First-principles data

We ran PET-MAD-S 1.6 (machine-learned potential) on trigonal MgZn5O6 (space group P3m1, #156) (uniaxially strained by +1.5% along [1-100]) and found that its atomic volume is 11.8 Å³/atom.
In the lab, unstrained KLaTe2 (R-3m) shows a volume of 38.36 Å³/atom (diffraction). We ran revPBE on rhombohedral KLaTe2 (space group R-3m, #166) (uniaxially strained by +1% along [1-100]) and found that its atomic volume is 41.3 Å³/atom.
When rhombohedral ordered ScAl0.5Ga0.5O3 (space group R3, #146) (-1.2% (0001) biaxial strain) is calculated with DFT (PBEsol), the ε_zz (z normal to the (0001) plane) is 1.060 %.
When hexagonal SbI3 (space group P63, #173) (uniaxially strained by -2.4% along [11-20]) is calculated with DFT (LDA) (remark: doubtful), the effective mass of electrons is 0.46 m₀.
Measurements on YAlO3 (P63/mmc) find a volume of 12.34 Å³/atom (diffraction). When YAlO3 (space group R-3c) is calculated with DFT (r2SCAN), the atomic volume is 10.1 Å³/atom.
We ran DFT (PBEsol) on trigonal CuAl5 (space group P-3m1, #164) (uniaxially strained by -4.5% along [0001]) and found that its calculated band-gap energy is 0.00 eV.
We ran DFT (PBE) on monoclinic TiSi2O6 (space group C2, #5) and found that its calculated band-gap energy is 4.31 eV.
When Nb3MoS7Se (space group P3m1) (+1% biaxial strain in the (0001) plane) is calculated with PBE+D3(BJ), the strain energy is 2.470 meV per atom and the direction-averaged in-plane stress σ_ip (positive for tension) is 2.316 GPa.